Calculated properties

[r²SCAN] ZrNbP in #139: atomic volume = 17 Å3/atom; vs experiment: ZrNbP (Pnma): volume = 17.08 Å³/atom (diffraction)
[optPBE-vdW] Bi2TaNbO8 in #3: harmonic mean of the directional hole effective masses = 0.892 m_0, G_Hill = 49.97 GPa, VRH-averaged elastic modulus E = 130.3 GPa, maximum phonon frequency at Γ (simulation cell) = 730.6 1/cm, formation energy referenced to the P2/c phases of BiNbO4 and BiTaO4 = 0.434 meV/atom, Poisson's ratio (Voigt–Reuss–Hill average) = 0.304
[r²SCAN] RbKBaSrCl6 in #146: εs = 6
[r²SCAN] Zn6SnO8 in Fm-3m: electron effective mass = 0.23 m_0
[vdW-DF-cx] B2 RuAl in #221, ε_[111] = -4.5%, uniaxial: D(E) averaged from about 0.2 eV below to about 0.2 eV above EF = 0.754 states/eV per atom, ⟨vF⟩ = 5.734 10⁵ m/s, directionally averaged bare plasma frequency = 7.951 eV, ab-plane unscreened plasma frequency = 7.885 eV, bare c-axis plasma frequency ωp,c = 8.079 eV, orientation-averaged ρλ product = 5.548 10⁻¹⁶ Ω m²
[GGA-PBEsol] Ca2RuH6 in Fm-3m: atomic volume = 10 Å3/atom
[r²SCAN] Hf2CSi in #194: D(E) averaged from about 0.2 eV below to about 0.2 eV above EF = 0.320 states/eV per atom
[GGA-PBEsol] SrZnC2O6 in #148, +1.5% biaxial (10-10) strain at constant perpendicular cell length (remark: without LO-TO splitting): ω_max(Γ) = 1391 1/cm